DFT results

Within DFT (PBE), gallite (copper gallium sulfide) is found to have a mean electron effective mass of 0.11 m_e. In the lab, CuGaS2 (I-42d) shows an electron mass of 0.13 m_e (phase-shift-difference).
Within DFT (r2SCAN), Zn2Mg5O7 in C2/m (+3% strain applied along the [010] axis) is found to have a calculated band gap of 3.76 eV.
Ni2CoPtSi4 in Pm (+1.6% strain applied along the [010] axis) was studied in PET-OMAD-S (machine-learned potential), where its energy relative to the unstrained cell equals 0.740 meV/atom and its uniaxial stress, positive in tension equals 1.241 GPa.
chalcopyrite CdSnP2 in I-42d was studied in DFT (LDA), where its shear modulus (Hill average) equals 33.36 GPa, its Young's modulus (Hill average) equals 86.03 GPa, its elastic constant C11 equals 97.63 GPa, its elastic constant C12 equals 53.31 GPa and its elastic constant C13 equals 53.85 GPa.
Within PET-OMat-S (machine-learned potential), ordered AlAs0.5P0.5 in P3m1 is found to have a formation energy of -0.54 eV/atom.
Within PW91, Ta2TiVC4 in C2/m (+2.4% uniaxial strain along [010]) is found to have a density of states within about 0.2 eV of the Fermi level of 0.423 states/eV per atom.
antimony sulfobromide in Pnma (+0.75% biaxial strain parallel to (001)) was studied in HSE06@PBE, where its calculated smallest direct gap equals 2.535 eV. Experimentally, unstrained SbSBr (Pnma) has a band gap of 2.22 eV.
Li2TaNbO6 in R-3 was studied in SevenNet-0 (machine-learned potential), where its bulk modulus equals 126 GPa.